First-principles data

| formula | space group | system | theory | remark | formation energy [eV/atom] | experiment |
|---|---|---|---|---|---|---|
| K$_2$CdSiSe$_4$ | I-4 | - | PET-MAD-S 1.6 (machine-learned potential) | - | -1.03 | - |
| B3 magnesium oxide | - | - | DFT (PBE) | - | -2.63 | MgO (Fm-3m): formation enthalpy -601.7 kJ/mol (298 K, Kubaschewski thermochemical tables) |
| RbAlBr$_4$ | P2$_1$/c | - | PET-OMat-S (machine-learned potential) | - | -1.40 | - |
| TiSi2 | Immm | - | DFT (PBE) | - | -0.36 | TiSi2 (Fddd): formation enthalpy -170 kJ/mol (give or take 0.029, by high-temperature calorimetry) |
| Ca2FeNiO6 | P4/mmm | - | DFT (PBEsol) | - | -1.86 | - |
| CaCdPF | P4/nmm | - | rVV10 | - | -1.81 | - |
| ordered AlSe$_{0.75}$S$_{0.25}$ | P3m1 | - | PBE+D3(BJ) | - | -0.71 | - |
| ordered In$_{1.5}$Ga$_{0.5}$S$_3$ | R3 | - | MS2 | doubtful: it includes the strain energy of another functional's geometry | -0.63 | - |
| B1 scandium nitride | - | - | PET-OMat-S (machine-learned potential) | - | -1.97 | formation enthalpy -75 kcal/mol (298 K) |
| Mg3ZnSe4 | P3m1 | - | DFT (LDA) | - | -1.08 | - |
| Sc$_2$AlBiO$_6$ | R3 | R3 site ordering, fraction of unlike pairs = 38% | MACE-MPA-0+D3(BJ) (machine-learned potential) | - | -2.96 | - |
| Ta4NiC3 | P63/mmc | - | DFT (PBE) | - | -0.48 | - |
| Nb3V3Sn2 | R32 | - | DFT (LDA) | - | -0.13 | - |
| InSbSe$_2$ | P3m1 | - | DFT (PBE) | - | -0.17 | - |
| ScTi$_2$FeO$_6$ | R3 | - | DFT (PBEsol) | - | -2.80 | - |
| SrYGaO$_4$ | I4mm | - | DFT (PBE) | - | -2.66 | - |
| Li$_3$GeC$_2$ | Imm2 | - | DFT (PBE) | - | 0.27 | - |
| AuCu$_5$Br$_6$ | P3m1 | - | DFT (PBEsol) | - | -0.26 | - |
| tetragonal barium carbide | I4/mmm | - | DFT (PBEsol) | - | 0.16 | formation enthalpy -17.7 kcal/mol (298 K) |
| Pb$_3$Si$_4$C$_3$Ge$_4$ | R3m | - | DFT (LDA) | doubtful: it includes the strain energy of another functional's geometry | 0.51 | - |
| In$_2$GaYN$_4$ | Pm | - | DFT (LDA) | doubtful: it includes the strain energy of another functional's geometry | -0.71 | - |
| Mn$_6$PbGeC$_2$ | P4/mmm | - | DFT (LDA) | doubtful: it includes the strain energy of another functional's geometry | 0.08 | - |
| La$_4$Y$_2$O$_9$ | R3 | - | DFT (LDA) | doubtful: it includes the strain energy of another functional's geometry | -3.83 | - |
| Au$_5$HI$_4$ | I4/mmm | - | r²SCAN+D3(BJ) | - | 0.00 | - |
| Cd$_2$HgS$_2$Se | Cm | - | MACE-MPA-0 (machine-learned potential) | - | -0.48 | - |
| LiBeP | P4/nmm | - | DFT (PBEsol) | doubtful: it includes the strain energy of another functional's geometry | -0.60 | - |
| Bi$_4$NO$_4$Br | C2/m | - | SevenNet-0 (machine-learned potential) | - | -0.78 | - |
| hexagonal boron nitride | - | - | vdW-DF-cx | - | -1.51 | formation enthalpy -250 kJ/mol (298 K, NIST-JANAF thermochemical tables) |
| Hf$_4$Ni$_3$P$_8$ | P-4m2 | - | DFT (PBE) | - | -0.91 | - |
| ordered ZnSe$_{0.5}$Te$_{0.5}$ | P-4m2 | - | DFT (PBEsol) | doubtful: it includes the strain energy of another functional's geometry | -0.50 | - |
| ordered Ge$_{0.5}$SiSn$_{0.5}$C | P3m1 | - | PET-OMat-S (machine-learned potential) | - | 0.38 | - |
| LuS2 | P4/nmm | - | PET-OMat-S (machine-learned potential) | - | -1.60 | - |